Simulation summary

Na2TaNbO6 [R3]; DFT (PBE); mean electron effective mass: 0.73 m_e
GeAl [Cmmm]; DFT (PBEsol); density of states within about 0.2 eV of the Fermi level: 0.438 states/eV per atom; mean Fermi velocity: 13.79 10⁵ m/s
manganese telluride [Fm-3m]; DFT (PBE) (remark: not the ground state); volume: 25 Å³/atom; vs experiment: MnTe (P63/mmc): volume = 25.70 Å³/atom (300 K, diffraction)
Ba3SnTi2O9 [Cmmm]; DFT (PBEsol); volume: 13 Å³/atom